Computed values

Task: estimate the PET-OMat-S (machine-learned potential) result for InGa$_4$Sb$_2$As$_3$ [Imm2, no. 44].
Answer: volume 27 Å³ per atom

Q: What does PBEsol+U give for Be$_2$Zn$_2$STe$_3$ [Pmm2, no. 25] (2 GPa)?
A: The mean electron mass is 0.37 electron masses.

Q: What does TASK give for brownmillerite-type Sr$_2$In$_2$O$_5$?
A: The calculated band gap is 2.4 eV.

Task: estimate the PBEsol result for CsRbH$_2$Cl$_4$ [I422, no. 97] (1.5 GPa).
Answer: mean electron mass 0.42 electron masses

Q: What does PBEsol give for ScNiAl$_2$ [Cmcm, no. 63] (+1.2% [100] uniaxial strain)?
A: The density of states within about 0.2 eV of the Fermi level is 0.458 states/eV per atom, the energy relative to the unstrained cell is 0.958 meV/atom and the uniaxial stress, positive in tension is 1.660 GPa.

Q: What does PBEsol give for Rb$_2$FeSe$_2$O$_6$ [R-3m, no. 166] (constrained to the K$_2$FeSe$_2$O$_6$ lattice)?
A: The mean distance to the nearest neighbour is 1.943 Å and the mean distance from the Rb site to its 3 nearest neighbours is 2.767 Å.

Q: What does r²SCAN give for AlAs [I4/mmm, no. 139]?
A: The calculated band gap is 0.0 eV.
Experimentally, AlAs (zinc blende, F-43m) has a band gap of 2.2 eV (300 K).

Task: estimate the PBEsol result for Sn$_3$Si$_2$ [R-3m, no. 166] (1 GPa).
Answer: volume 28 Å³ per atom

Task: estimate the PBEsol result for NaCrS$_2$ [P-3m1, no. 164].
Answer: elastic constant C44 30.65 GPa, largest spin moment on one atom 2.802 μB, Poisson's ratio (Hill average) 0.254, longitudinal speed of sound in a polycrystal 5.933 km/s, transverse speed of sound in a polycrystal 3.406 km/s and elastic Debye temperature 434.0 K
In the lab, NaCrS2 (O3-type layered, rhombohedral, R-3m) shows an ordered moment of 3 μB (for Cr, quoted experimental value).

Q: What does rVV10 give for C$_5$H$_4$N$_2$O$_2$ [P2$_1$/m, no. 11] (1 GPa) (remark: without LO-TO splitting)?
A: The top optical phonon is 3192 cm⁻¹.

Task: estimate the MACE-MPA-0 (machine-learned potential) result for Ge$_5$SnS$_5$Se [P3m1, no. 156].
Answer: lowest optical phonon at the zone centre (negative if imaginary) 32.55 cm⁻¹

Q: What does LDA give for Cu7Al [Fm-3m]?
A: The density of states within about 0.2 eV of the Fermi level is 0.247 states/eV per atom.

Task: estimate the r²SCAN result for Ta$_2$Ag$_9$Ni [P4/mmm, no. 123] (constrained to the Ta$_2$Pt$_9$Ni lattice) (remark: doubtful).
Answer: largest spin moment on one atom 1.129 μB

Task: estimate the r2SCAN+D3(BJ) result for C3H5N9 [P-1] (+3% biaxial strain in the (001) plane, other dimensions held).
Answer: mean electron mass 2.65 electron masses

Task: estimate the r²SCAN result for CS2 [P42/mnm] (at 2 GPa).
Answer: calculated smallest direct gap 2.909 eV

Task: estimate the MS1 result for FeCuC5N6O [I4mm] (+1.6% biaxial strain in the (110) plane, other dimensions held).
Answer: calculated band gap 1.9 eV

Task: estimate the PBEsol result for BaCaCu8P4 [C2/m] (-0.75% biaxial strain in the (100) plane).
Answer: volume 16 Å³ per atom

Q: What does PBEsol give for Pb2CuO2Cl2 [I4/mmm] (remark: doubtful: it includes the strain energy of another functional's geometry)?
A: The energy of formation is -1.0 eV per atom.

Task: estimate the r²SCAN result for LiAgAl$_2$Sn$_2$Se$_8$ [Imm2, no. 44].
Answer: energy of formation -0.7 eV per atom

Task: estimate the LAK result for ZnIn2Se4 [R3m] (+3% biaxial strain in the (0001) plane).
Answer: calculated band gap 0.5 eV
As measured, unstrained ZnIn2Se4 (defect chalcopyrite, I-4) has a band gap of 1.82 eV (298 K).

Q: What does MS1 give for Ba$_5$Sb$_2$OSe [P4/mmm, no. 123]?
A: The volume is 38 Å³ per atom.

Q: What does r²SCAN give for ScCuAl$_4$Ge$_2$ [R-3m, no. 166] (+1.2% [0001]/[11-20] shear strain)?
A: The mean distance to the nearest neighbour is 2.512 Å, the shortest distance from Al to its first shell of neighbours is 2.434 Å and the longest distance from Al to its first shell of neighbours is 2.927 Å.

Task: estimate the PBEsol+DMFT result for CsCr5Se8 [C2/m] (at 2 GPa).
Answer: largest lasting moment of a d shell in the paramagnet 3.181 μB and largest instantaneous moment of a d shell 3.395 μB

Task: estimate the optB88-vdW result for MgHg$_3$Se$_2$Te$_2$ [Cmmm, no. 65].
Answer: density of states within about 0.2 eV of the Fermi level 0.387 states/eV per atom

Q: What does PBEsol give for DyMoO$_4$ [I4$_1$/amd, no. 141]?
A: The volume is 14 Å³ per atom.

Task: estimate the HISS result for Au$_3$Cu$_7$ [C2/m, no. 12] (ε = +2.4% along [100], all other strain components zero).
Answer: density of states within about 0.2 eV of the Fermi level 0.209 states/eV per atom

Task: estimate the WC result for L10 FeAu.
Answer: density of states within about 0.2 eV of the Fermi level 0.913 states/eV per atom, mean Fermi velocity 3.373 10⁵ m/s, spin polarisation near the Fermi level -71.42 % and largest spin moment on one atom 2.934 μB
As measured, FeAu (P4/mmm) has an ordered moment of 2.5 μB (film, for Fe).

Q: What does LAK give for KBiNb$_2$O$_6$ [I-42m, no. 121]?
A: The density of states within about 0.2 eV of the Fermi level is 0.367 states/eV per atom.

Q: What does AK13 give for Sn4SSe2Te [P4/mmm]?
A: The calculated band gap is 0.0 eV.

Q: What does r²SCAN give for TaRh$_5$ [Cmmm, no. 65] (ε$_{biax}$ = +1% in the (010) plane)?
A: The longest distance from Rh to its first shell of neighbours is 2.783 Å and the strain normal to the (010) plane is -0.943 %.

Task: estimate the LDA result for Ba$_4$Ga$_3$Pb [Pmm2, no. 25].
Answer: density of states within about 0.2 eV of the Fermi level 1.060 states/eV per atom

Q: What does HSE06 give for Ni3Sn-type Ni$_3$In (+4.5% (0001) biaxial strain, out-of-plane dimension fixed)?
A: The density of states within about 0.2 eV of the Fermi level is 0.389 states/eV per atom, the spin polarisation near the Fermi level is -42.38 % and the largest spin moment on one atom is 0.708 μB.